tetragonal BeZnSn2N4 (space group I-4) by optPBE-vdW -> atomic volume 12.6 Å³ per atom
W2P3 (space group P63/mmc) by LDA -> atomic volume 15.3 Å³ per atom
CaScNi2Ga2 (space group P-3m1) by r2SCAN -> atomic volume 17.8 Å³ per atom
WC-type ZrSe (space group P-6m2) by HISS -> atomic volume 19.7 Å³ per atom
rhombohedral ordered Al0.25Ga0.75Sb0.75P0.25 (space group R3m) by optB88-vdW -> atomic volume 27.8 Å³ per atom
Nb3Rh (space group Pm-3n) by PBEsol -> atomic volume 16.6 Å³ per atom [experiment: volume 16.73 Å³/atom (diffraction)]
tetragonal ZnAlBTe4 (space group I-4) by LDA+U -> atomic volume 26.7 Å³ per atom
orthorhombic Ca3Mg4Ag2La3 (space group Imm2) by PBEsol -> atomic volume 28.2 Å³ per atom
hexagonal RhSn (space group P6_3/mmc) by WC -> atomic volume 19.2 Å³ per atom [experiment: RhSn (P213): volume 16.92 Å³/atom (diffraction)]
cubic antiperovskite Ca3GeO (space group Pm-3m) by r2SCAN -> atomic volume 20.8 Å³ per atom [experiment: volume 21.14 Å³/atom (diffraction)]
rhombohedral RbAlIn2I6 (space group R3) by PBEsol -> atomic volume 42.6 Å³ per atom
tetragonal VCrW (space group I4mm) by r2SCAN -> atomic volume 13.4 Å³ per atom
tetragonal VRh2Pt (space group P4/mmm) by LAK -> atomic volume 14.4 Å³ per atom
rhombohedral Bi2SbS (space group R-3m) by vdW-DF2 -> atomic volume 32.5 Å³ per atom
hexagonal TaRuCo (space group P6_3/mmc), at 6 GPa by SG4 -> atomic volume 13.2 Å³ per atom
Hf6NiPt (space group Pm-3) by HSE06 -> atomic volume 19.4 Å³ per atom
rhombohedral H4SnNBr3 (space group R3) by r2SCAN -> atomic volume 23.1 Å³ per atom
trigonal As2O3 (space group P31c), at 5 GPa by MACE-MPA-0 (machine-learned potential) -> atomic volume 14.0 Å³ per atom [experiment: As2O3 (P21/c) at ambient pressure: volume 16.34 Å³/atom (298 K, diffraction)]
cubic TiRuNiAl (space group F-43m) by r2SCAN -> atomic volume 13.2 Å³ per atom
trigonal GaB2P3 (space group P3m1), +0.8% biaxial strain in the (0001) plane by r2SCANh -> atomic volume 14.4 Å³ per atom
orthorhombic Zn3Se2Te (space group Imm2) by Stillinger-Weber (force field) -> atomic volume 24.7 Å³ per atom
IrRh (space group P4/mmm) by vdW-DF -> atomic volume 14.8 Å³ per atom
monoclinic NbZr2S3Te3 (space group Cm) by LDA -> atomic volume 23.3 Å³ per atom
monoclinic Ca4PCl5 (space group C2/m), -2% uniaxial strain along [100] by r2SCAN -> atomic volume 27.2 Å³ per atom
Al5P3Sb2 (space group R3m) by PET-OMAD-S (machine-learned potential) -> atomic volume 23.6 Å³ per atom
monoclinic Ag10InSn (space group C2/m) by HISS -> atomic volume 18.4 Å³ per atom
hexagonal CsKPdGe2 (space group P-6m2), +1% biaxial strain in the (10-10) plane by B3LYP -> atomic volume 46.4 Å³ per atom
hexagonal CuAl6Ge2 (space group P-62m) by OFR2 -> atomic volume 16.3 Å³ per atom
rhombohedral SrIrF6 (space group R-3) by PBEsol (remark: doubtful) -> atomic volume 18.1 Å³ per atom
tetragonal RbNaSe (space group P4/nmm) by HSE06 -> atomic volume 31.3 Å³ per atom
cubic LiAlC (space group F-43m) by PBEsol -> atomic volume 9.8 Å³ per atom
trigonal Fr3HF2 (space group P-3m1) by r2SCAN -> atomic volume 30.7 Å³ per atom